First-principles data

MACE-MPA-0 (machine-learned potential) predicts that Cu2HgGeSe2Te2 [C2] (remark: without LO-TO splitting) has a highest phonon wavenumber at q = 0 (without LO–TO splitting) of 215 cm^-1. BKS (force field) gives SiO2 [C2] a volume per atom of 17.6 A^3/atom. Measurements on SiO2 (P3221) find a volume of 12.54 Å³/atom (diffraction).